SOGGA11 gives TiIr in Pnma, no. 62 (remark: doubtful: it relaxed to a cell whose proportions differ from the given one's by over 8%) a formation energy from the elements of -0.86 eV per atom.
HSE06 predicts that ordered CdS0.6Te0.4 in I-4m2, no. 119 has a calculated energy band gap of 1.32 eV. When CdS0.6Te0.4 (alloy) is measured, the optical gap is 1.54 eV (film, direct allowed transition, Tauc plot).
r2SCAN predicts that BaAuGa3 in I4mm, no. 107 (remark: without LO-TO splitting) has a highest optical phonon frequency at Γ of 176 cm^-1.
HSE12s gives ordered Sn0.125Si0.875 in P-4m2, no. 115 (ε_biax = -1% in the (001) plane) a calculated energy band gap of 0.74 eV.
LDA predicts that K2NiF4-type Rb2MgF4 in I4/mmm (remark: without LO-TO splitting) has a highest optical phonon frequency at Γ of 482 cm^-1.
MACE-MPA-0 (machine-learned potential) gives B20 NiSi in P213 a min. optical phonon freq. at Γ (imag. as negative) of 138.1 cm^-1.
LDA gives In4GaN2Sb3 in R3m, no. 160 (remark: doubtful: it includes the strain energy of another functional's geometry) a formation energy from the elements of 0.16 eV per atom.
r²SCAN+D3(BJ) predicts that Al4PAs3 in P-4m2 (remark: doubtful: it includes the strain energy of another functional's geometry) has a formation energy from the elements of -0.63 eV per atom.
PET-OMat-S (machine-learned potential) predicts that MgCN2 in Pnma, no. 62 (at 1.5 gigapascals) has an atomic volume of 10.7 A^3/atom.
LDA gives ClF in P21/c (at 3 GPa) an atomic volume of 14.4 A^3/atom.
GAM predicts that ordered Hf0.5Ti0.5Se2 in Pmn2_1, no. 31 (remark: doubtful: it includes the strain energy of another functional's geometry) has a formation energy from the elements of -0.58 eV per atom.
r2SCAN gives Ga4AsPSb2 in I-4, no. 82 (+1.5% uniaxial deformation along [100], cell otherwise fixed) a calculated minimum direct band gap of 0.766 eV.
MEAM (force field) predicts that rock-salt NbC in Fm-3m has an atomic volume of 11.9 A^3/atom. Experimentally, NbC (Fm-3m) has a volume of 11.16 Å³/atom (diffraction).
HSE06 gives TaAs in I4_1md, no. 109 a calculated energy band gap of 0.00 eV.
LDA gives La2SnSe in P4/mmm a density of states within about 0.2 eV of the Fermi energy of 0.289 states/eV per atom and a Fermi-surface average of vF of 4.269 10⁵ m/s.
PET-OMAD-S (machine-learned potential) predicts that full-Heusler LiIrGa2 has a formation energy from the elements of -0.50 eV per atom.
SevenNet-l3i5 (machine-learned potential) gives CsK2Au3Bi2 in R-3m, no. 166 a bulk elastic modulus of 12 GPa.
PBEsol predicts that HfIn2 in P4/mmm, no. 123 (remark: without LO-TO splitting) has a highest optical phonon frequency at Γ of 159 cm^-1.
optPBE-vdW predicts that Nb2VRh in P4/mmm, no. 123 has a calculated energy band gap of 0.00 eV.
PET-OMAD-S (machine-learned potential) predicts that Nb3Cu in Cmmm, no. 65 (remark: without LO-TO splitting) has a highest optical phonon frequency at Γ of 225 cm^-1.
PBEsol+DMFT predicts that Hf2V3Co in R-3m, no. 166 has a largest long-lived d-shell local moment in the paramagnetic state of 0.232 μ_B, a maximum short-time (τ = 0) d-shell moment of 1.913 μ_B and a quasi-particle mass in units of the bare band mass of 1.258.
MACE-MPA-0 (machine-learned potential) gives MnFe2CuN in P4/mmm, no. 123 a VRH shear modulus G of 83.63 GPa, an aggregate Young's modulus Y (VRH) of 216.4 GPa, a C11 of 316.4 GPa, a C12 of 151.7 GPa, a C13 of 97.69 GPa and a C33 of 265.8 GPa.
HSE06 predicts that Ti5S4 in I4/m, no. 87 has an atomic volume of 16.1 A^3/atom.
EAM (force field) predicts that FePd in Fddd, no. 70 has an atomic volume of 13.3 A^3/atom.
GW (G₀W₀@HSE06) predicts that Sn3SeS5 in P3m1, no. 156 has a calculated energy band gap of 1.95 eV.
DD-PBE0 gives ordered CaSe0.25Te0.75 in Cmmm, no. 65 a calculated minimum direct band gap of 2.540 eV.
HSE06 gives ZrCuSi2 in P4/nmm, no. 129 a min. optical phonon freq. at Γ (imag. as negative) of 143.9 cm^-1.
r2SCAN gives Sr2MnZnO2Se2 in Cm, no. 8 a mean distance d_avg of the 3 nearest atoms from the Se site of 2.528 Å.
PBEsol gives Na3SeO4H in P-43m, no. 215 a min. optical phonon freq. at Γ (imag. as negative) of 127.4 cm^-1, a ⟨ε∞⟩ of 3.064, a n∞ (orientational average) of 1.750 and a birefringence n∥ − n⊥ relative to the optic axis of 0.000.
PBEsol+D3 predicts that NaLi2BiBr6 in R-3, no. 148 (+2.25% (0001) biaxial strain, out-of-plane dimension fixed) has a strain energy of 4.500 meV per atom and a mean in-plane stress (negative in compression) of 1.102 GPa.
r2SCAN gives Na3HgF6 in R3, no. 146 (at 4 gigapascals) (remark: doubtful: the average over energy may be far from the value at the Fermi level itself, and can even change the other way) a density of states within about 0.2 eV of the Fermi energy of 0.999 states/eV per atom.
mBEEF predicts that c-BAs (under uniaxial strain of +0.8% in the [110] direction) has a strain energy of 0.842 meV per atom and a stress along the uniaxial loading direction (positive for tension) of 2.581 GPa.